{"formula": "HfS2Se2V", "case": "two-dimensional (2D) nanosheet, -1% uniaxial strain along a shortest lattice vector", "xc": "PBE", "magnetization M [Bohr magnetons per atom]": 0.2}
{"formula": "S3Se4TeW4", "sg": "Cm", "case": "+1.6% uniaxial strain along [010]", "xc": "PET-OMAD-S+D3(BJ) (machine-learned potential)", "average volume per atom [Å³ per atom]": 19}
{"formula": "Ni4PtZn5", "sg": "C2/m", "case": "+3% uniaxial strain along [100], other dimensions held", "xc": "PBE", "applied uniaxial stress (σ > 0 for tension) [GPa]": 6.051}
{"formula": "Se4TiW", "sg": "P-6m2", "xc": "rev-vdW-DF2", "mean density of states in a window of roughly ±0.2 eV centred on EF [states/eV per atom]": 0.262}
{"formula": "C15 Al2Sc", "sg": "Fd-3m", "xc": "r2SCAN", "average volume per atom [Å³ per atom]": 18}
{"formula": "vanadyl molybdate", "sg": "I4mm", "case": "on the lattice of NbMoO5", "xc": "PBEsol", "mean density of states in a window of roughly ±0.2 eV centred on EF [states/eV per atom]": 0.340}
{"formula": "CdLi2Sb2Sr", "sg": "Pmc21", "xc": "PBEsol", "direction-averaged hole mass mh (harmonic mean) [mₑ]": 0.236, "arithmetic mean of the Voigt and Reuss shear moduli [GPa]": 13.48, "modulus of elasticity (Hill average) [GPa]": 35.32, "isotropic Poisson ratio (VRH)": 0.310, "isotropic aggregate VP [km s⁻¹]": 3.125}
{"formula": "Al2BaHfO6", "sg": "P4/mmm", "xc": "revTPSS", "theoretical band gap [eV]": 2.1}
{"formula": "CdMn3Se4", "sg": "P3m1", "xc": "r2SCAN", "direction-averaged hole mass mh (harmonic mean) [mₑ]": 0.302, "highest spin moment of any atom [μB]": 4.493}
{"formula": "Cd4SSe2Te", "sg": "Pmm2", "case": "-2% uniaxial strain along [010]", "xc": "HSE06", "theoretical band gap [eV]": 1.1}
{"formula": "orthorhombic BaI2", "sg": "Pnma", "xc": "revPBE", "remark": "doubtful: it includes the strain energy of another functional's geometry", "energy relative to the P-62m phase [meV atom⁻¹]": -7.07}
{"formula": "FeB-type hafnium monosilicide", "case": "+1% uniaxial strain along [100], other dimensions held", "xc": "PBE", "average nearest-neighbor distance ⟨dNN⟩ [Å]": 2.594, "smallest first-neighbour distance of hafnium [Å]": 2.712, "longest Hf–X distance (X = first-shell neighbor) [Å]": 2.913}
{"formula": "Na2O3Zn2", "sg": "P43212", "case": "+2% biaxial strain in the (100) plane, other dimensions held", "xc": "r2SCAN", "average electron effective mass [mₑ]": 0.28}
{"formula": "ZrNbCN", "sg": "P4/mmm", "case": "+3.6% biaxial strain in the (001) plane, other dimensions held", "xc": "LDA", "mean density of states in a window of roughly ±0.2 eV centred on EF [states/eV per atom]": 0.386, "average Fermi velocity [10⁵ m/s]": 7.487}
{"formula": "B2C5Cr2Lu5", "sg": "Cmmm", "xc": "PBE", "magnetization M [Bohr magnetons per atom]": 0.0}
{"formula": "Pt5S7Se3", "sg": "P3m1", "case": "P3m1 order with 20% unlike pairs", "xc": "PBE", "remark": "doubtful: it includes the strain energy of another functional's geometry", "E_form [eV/atom]": -0.3}
{"formula": "Ge4SSe2Te", "sg": "Pm", "xc": "PBE0@PBE", "theoretical Eg^dir [eV]": 1.848}
{"formula": "HfTi2O6", "sg": "C2", "xc": "MACE-MPA-0 (machine-learned potential)", "average volume per atom [Å³ per atom]": 21}
{"formula": "loellingite iron diarsenide", "xc": "PBE", "average volume per atom [Å³ per atom]": 15, "measured": "volume 15.19 Å³/atom (diffraction)"}
{"formula": "marcasite-type ruthenium diantimonide", "case": "+2% biaxial strain in the (001) plane, other dimensions held", "xc": "rev-vdW-DF2", "elastic strain energy [meV atom⁻¹]": 16.57, "average in-plane stress (σxx + σyy)/2 (tensile > 0) [GPa]": 5.627}
{"formula": "AuCu3V4O12", "sg": "R-3", "xc": "r2SCAN", "highest spin moment of any atom [μB]": 0.850}
{"formula": "AlGa5N6", "sg": "P31m", "case": "+4.5% biaxial strain in the (0001) plane, other dimensions held", "xc": "HSE06@PBE", "theoretical band gap [eV]": 2.8}
{"formula": "C14GeSn", "sg": "Amm2", "xc": "GFN1-xTB (tight binding)", "remark": "without LO-TO splitting", "ω_max(Γ) [cm-1]": 1235}
{"formula": "1T-platinum ditelluride", "case": "+3% uniaxial strain along [0001], other dimensions held", "xc": "r2SCAN+D3(BJ)", "lowest zone-centre optic mode frequency (negative when imaginary) [cm-1]": 108.0}